Computed values

Co1 Ni2 Pt1 Si4 [I4mm]
functional: PET-OMat-S (machine-learned potential)
B_0: 154 GPa

H6 K1 Mn1 Na1 [P4/nmm]
functional: PBEsol
density: 1.829 g/cm3
⟨d_NN⟩: 1.857 Å
lattice parameter a: 5.397 Å
length of lattice vector c: 7.673 Å

As3 Cs1 Hg2 Mg2 [Pmmm]
functional: r2SCAN
density: 6.112 g/cm3
⟨d_NN⟩: 2.836 Å
lattice parameter a: 4.463 Å
lattice constant b: 4.484 Å
length of lattice vector c: 10.96 Å
average Hg-site bond length (8 nearest neighbors): 2.965 Å

ordered Sn0.5Si0.5O2 [P312], -1.5% biaxial strain parallel to (0001)
functional: PBEsol0
remark: doubtful: the cell's symmetry or starting geometry may have kept it from a lower structure
calculated E_gap: 4.41 eV

PuS [Pm-3m]
functional: mBEEF
formation energy from the elements: -1.77 eV/atom
experiment: PuS (Fm-3m): formation enthalpy = -105 kcal/mol (298 K)

Al8 Cu3 Ru1 [C222]
functional: rSCAN
remark: doubtful: it includes the strain energy of another functional's geometry
formation energy from the elements: -0.24 eV/atom

Cu2 Gd1 O8 Y3 [Amm2], +1% uniaxial deformation along [010]
functional: PBEsol
atomic volume: 12.2 Å³/atom

Ba3 Fe1 O9 Sn2 [P-3m1], -1.6% uniaxial deformation along [11-20]
functional: HSE06
magnetization M: 0.27 μB/atom

Gd2 Mo1 O6 [I-42m]
functional: HSE06
calculated E_gap: 4.71 eV
experiment: Gd2 Mo1 O6 (C2/c): band gap = 3.28 eV (powder, absorption edge from reflection spectrum)

alpha-titanium aluminium carbide 312, -2% biaxial strain parallel to (11-20)
functional: r2SCAN+D3(BJ)
calculated E_gap: 0.00 eV
experiment: unstrained Ti3AlC2 (MAX phase, P63/mmc): band gap = 0 eV (a metal, no gap)

In1 P1 Sc2 Y1 [P4/mmm]
functional: PBEsol
calculated E_gap: 0.00 eV

Ag1 Ba2 K1 Sb2 [P-6m2]
functional: r2SCAN+SOC
near-Fermi-level density of states (DOS, window half-width ≈ 0.4 eV): 0.240 states/eV per atom

CuHg2GaTe4 [I-4]
functional: r2SCAN
shear modulus (VRH average): 19.44 GPa
VRH Young's modulus: 51.22 GPa
second-order elastic constant C11: 63.35 GPa
second-order elastic constant C12: 38.78 GPa
second-order elastic constant C13: 38.83 GPa
second-order elastic constant C33: 60.97 GPa

ZrAgAl [P-62m]
functional: r2SCAN
formation energy from the elements: -0.27 eV/atom

NaC9H7O7 [P-1], -1% uniaxial deformation along [001]
functional: r2SCAN
lattice parameter a: 7.114 Å
length of lattice vector c: 10.46 Å
density: 1.735 g/cm3
⟨d_NN⟩: 1.194 Å
shortest O–neighbor distance in the first coordination shell: 0.972 Å
experiment: NaC9H7O7 (P-1): a = 7.053, b = 7.124, c = 10.566 Å (single crystal, 296 K, single-crystal X-ray diffraction, on the paper's own axes)

Ag1 Mn1 S4 Ti1 [Imma], -1.5% biaxial strain parallel to (001)
functional: HSE06
largest atomic spin magnetic moment: 3.962 Bohr magnetons